Simulation summary

Crystal  Space group  Case  Functional  Remark  Highest zone-center phonon [cm-1]  experiment
tetragonal ZrPd2Si3 (zirconium palladium silicide)  I4/mmm, #139  -  MACE-MPA-0 (machine-learned potential)  without LO-TO splitting  436  -
tetragonal Ag4Cu5 intermetallic  I4/mmm, #139  -  MACE-MPA-0 (machine-learned potential)  without LO-TO splitting  216  -
tetragonal LaRhTl4Si2 (lanthanum rhodium thallium silicide)  P4/mmm, #123  -  HSE06  without LO-TO splitting  475  -
tetragonal CS2 (carbon bisulfide)  P4_2/mnm, #136  +0.75% biaxial strain in the (001) plane  rVV10  without LO-TO splitting  1479  unstrained CS2 (Cmce): highest zone-centre phonon 1530 cm⁻¹ (ATR infrared)
tetragonal IrPd5Si3 (iridium palladium silicide)  I-4m2, #119  -  HSE06  without LO-TO splitting  400  -
RbGaBiH  P3m1  -  optB88-vdW  without LO-TO splitting  1450  -
tetragonal GdSc2ZnN (gadolinium scandium zinc nitride)  P4/mmm, #123  -  PBEsol  without LO-TO splitting  451  -
monoclinic Nb3CoBi intermetallic  P2_1/m, #11  -  PET-OMat-S (machine-learned potential)  without LO-TO splitting  334  -